DFT results

## orthorhombic NbZr3Ga2 (Fmm2, no. 42)
TASK results
remark: doubtful: the average over energy may be far from the value at the Fermi level itself, and can even change the other way
density of states within about 0.2 eV of the Fermi level: 0.656 states/eV per atom

## zinc silicate-III, +1% biaxial strain in the (010) plane
rigid-ion Morse (force field) results
energy relative to the unstrained cell: 0.878 meV/atom
mean in-plane stress, positive in tension: 1.179 GPa

## tetragonal AgNi7 (P4/mmm, no. 123)
GGA-PBEsol results
volume: 11.2 Å³ per atom

## CuAlTe2 (I-42d), -1.5% biaxial strain in the (100) plane
r2SCAN+D3(BJ)-ATM results
calculated smallest direct gap: 1.664 eV
observed: unstrained CuAlTe2 (I-42d): band gap = 2.06 eV

## orthorhombic Ti2IrGe5 (C222, no. 21)
rSCAN results
density of states within about 0.2 eV of the Fermi level: 0.462 states/eV per atom

## zincblende zinc(II) sulfide, -1% uniaxial strain along [001]
vdW-DF3-opt1 results
calculated band gap: 1.98 eV
observed: unstrained ZnS (zincblende, F-43m): band gap = 3.66 eV (300 K, direct)

## rhombohedral Ti2PtN (R-3m, no. 166), on the lattice of Ti2RhN
r2SCAN+SOC results
density of states within about 0.2 eV of the Fermi level: 0.528 states/eV per atom
mean Fermi velocity: 3.636 10⁵ m/s

## B-gadolinium(III) oxide
r²SCAN results
remark: without LO-TO splitting
highest zone-center phonon frequency: 588 cm⁻¹
observed: Gd2O3 (Ia-3): highest zone-centre phonon = 569 cm⁻¹ (powder, Raman)

## hexagonal Ni2SnSb (P-6m2, no. 187)
r2SCAN+rVV10 results
density of states within about 0.2 eV of the Fermi level: 0.467 states/eV per atom
mean Fermi velocity: 6.878 10⁵ m/s

## Pd4Al3 (Immm)
r2SCAN+D3(BJ) results
volume: 14.4 Å³ per atom

## tetragonal LiBaSeH (P4/nmm, no. 129)
GGA-PBEsol results
volume: 22.2 Å³ per atom

## hexagonal HCl (hydrogen chloride) (P6_3mc, no. 186)
r²SCAN results
remark: without LO-TO splitting
highest zone-center phonon frequency: 2889 cm⁻¹
observed: HCl (Cmc21): highest zone-centre phonon = 2748 cm⁻¹ (77 K, vibrational spectroscopy)

## Au2Zn4GeSi (P-6m2)
SOGGA results
remark: doubtful
density of states within about 0.2 eV of the Fermi level: 0.432 states/eV per atom

## Cd2HgS2Te (Imm2), -1.5% biaxial strain in the (010) plane
r²SCAN results
volume: 28.1 Å³ per atom

## monoclinic BaCaNi (P2_1/m, no. 11), -2% uniaxial strain along [100]
HSE results
calculated band gap: 0.00 eV

## monoclinic FrNa2I2Br (Cm, no. 8)
PET-MAD-S 1.6 (machine-learned potential) results
lowest optical phonon at the zone centre (negative if imaginary): 29.35 cm⁻¹

## Ba3V2O8 (R-3m), -1.5% biaxial strain in the (0001) plane, other dimensions held
r2SCAN+SOC results
calculated band gap: 4.21 eV
observed: unstrained Ba3V2O8 (rhombohedral, R-3m): optical gap = 4.0 eV (fundamental absorption boundary, optical absorption)

## trigonal ordered AlP0.5As0.375Sb0.125 (P3m1, no. 156), -0.75% uniaxial strain along [11-20]
r2SCAN+SOC results
calculated band gap: 0.39 eV

## trigonal Sr2CdCl6 (P-31m, no. 162), at 1.5 GPa
r2SCAN+D3(BJ) results
remark: without LO-TO splitting
highest zone-center phonon frequency: 216 cm⁻¹

## PtSBr2 (P21/m), -1% biaxial strain in the (100) plane
LDA results
lowest optical phonon at the zone centre (negative if imaginary): 47.73 cm⁻¹

## MnGa2 (P6/mmm)
GGA-PBEsol results
net magnetic moment: 0.00 μB per atom

## Sc2H2ClBr3 (P3m1)
r2SCAN+D3(BJ) results
formation energy: -1.73 eV per atom

## orthorhombic Ga3BNP3 (Amm2, no. 38)
PET-OMAD-S (machine-learned potential) results
bulk modulus: 111 GPa

## monoclinic ordered Sr2AsCl0.5Br0.5 (P2/m, no. 10)
HSE results
volume: 32.6 Å³ per atom

## PbNbNO2 (I4cm)
HSE06+BSE results
refractive index at 589 nm with excitons: 2.853

## delafossite copper indium oxide (R-3m, no. 166)
AFQMC results
cohesive energy: 4.333 eV/atom

## rhombohedral Ba4N2HCl (R-3m, no. 166)
GGA-PBEsol results
formation energy: -1.01 eV per atom

## rhombohedral ordered Hg0.75Zn0.25S0.25Te0.75 (R3m, no. 160), +1.2% biaxial strain in the (11-20) plane
HISS results
volume: 30.9 Å³ per atom

## trigonal SnCdTe2 (P3m1, no. 156), +3% biaxial strain in the (0001) plane
HSE results
calculated smallest direct gap: 0.340 eV

## Sr2MgN6C6O6 (R-3)
HSE results
calculated smallest direct gap: 5.800 eV

## hexagonal SrZnOTe (P6_3mc, no. 186)
PET-OMAD-S (machine-learned potential) results
shear modulus (Hill average): 24.08 GPa
Young's modulus (Hill average): 62.33 GPa
elastic constant C11: 97.24 GPa
elastic constant C12: 43.23 GPa
elastic constant C13: 30.66 GPa
elastic constant C33: 64.76 GPa

## monoclinic ordered Cd0.5Hg0.5Se (Cm, no. 8), -0.75% biaxial strain in the (001) plane
GGA-PBEsol results
energy relative to the unstrained cell: 0.565 meV/atom
mean in-plane stress, positive in tension: -0.433 GPa